Calculated properties

formula & space group & case & method & IP [eV] & measured \\
\hline
alpha-GeSe & Pnma, no. 62 & free-standing 2D crystal, number of layers: 2 & HSE06 & 4.85 & GeSe (orthorhombic (GeS-type, Pnma)): ionisation energy = 5.47 eV (photoemission) \\